First-principles data

1. In3AlP4 (space group I-42m): revPBE0 calculated E_g 2.7 eV [experimental value: In3AlP4 (alloy, P63mc): band gap = 2.05 eV (nanostructure, 300 K, cathodoluminescence)]
2. HfZrO4 (space group I41/a): r²SCAN highest phonon frequency at q = 0 for the cell used in the calculation 718.8 cm^-1, mixing energy relative to HfO2 and ZrO2 in the P42/nmc structure 0.851 meV per atom
3. Ru2CoAl4 (space group R-3m), -1% uniaxial strain along [11-20]: r²SCAN DOS near E_F (about ±0.2 eV) 0.491 states/eV per atom, elastic strain energy 0.892 meV per atom, uniaxial stress (+ tensile, − compressive) -2.014 GPa
4. RuCu4Al5 (space group P4/m): r²SCAN atomic volume 13 Å³/atom
5. MnCo2Al (space group Fm-3m), +1.6% biaxial strain in the (001) plane: PBEsol net magnetization 1.0 μB per atom [experimental value: unstrained MnCo2Al (Fm-3m): saturation moment per atom = 1.002 μB (polycrystal, 4.2 K, magnetisation at 70 kOe)]
6. PbSi7C8 (space group P-4m2): PBEsol lowest Γ-point phonon frequency excluding acoustic modes (imaginary reported as negative) 81.35 cm^-1
7. WAu5 (space group Cmmm): r2SCAN+SOC enthalpy of formation 0.4 eV/atom
8. Sr3Ca3GeO8 (space group C2/m), +3% biaxial strain in the (001) plane: PBEsol atomic volume 16 Å³/atom
9. Cr3Si-type Mo3Sn: LAK DOS near E_F (about ±0.4 eV) 0.588 states/eV per atom
10. Y2GaAl (space group P4/mmm): PBEsol enthalpy of formation -0.5 eV/atom
11. BeO2 (space group Pa-3), +2% biaxial strain in the (001) plane, other dimensions held: rMS-RPBEl elastic strain energy 6.261 meV per atom, mean biaxial stress (tension positive) 7.915 GPa
12. YPt6B2 (space group P6/mmm): HSE12s calculated E_g 0.0 eV
13. V8Pd (space group I4/mmm): r²SCAN (remark: without LO-TO splitting) maximum zone-center phonon frequency (no LO-TO splitting) 331 cm^-1
14. Sr2YSbO6 (space group C2/m): PBEsol G_Hill 66.63 GPa, E_VRH 173.1 GPa, Hill-averaged Poisson ratio 0.299, polycrystalline longitudinal elastic wave velocity v_l 6.370 km s⁻¹, aggregate shear-wave velocity V_S 3.413 km s⁻¹
15. SnPbSi2CGe3 (space group Cm): PET-OMAD-S (machine-learned potential) aggregate shear-wave velocity V_S 2.373 km s⁻¹, elastic-constant Debye temperature T_D 282.2 K
16. BaMgAg2Au (space group Imm2): PBEsol DOS near E_F (about ±0.2 eV) 0.435 states/eV per atom, G_Hill 16.34 GPa, E_VRH 44.54 GPa, ħω_p (directional average) 4.570 eV, direction-averaged ρλ 16.18 10⁻¹⁶ Ω m², Hill-averaged Poisson ratio 0.363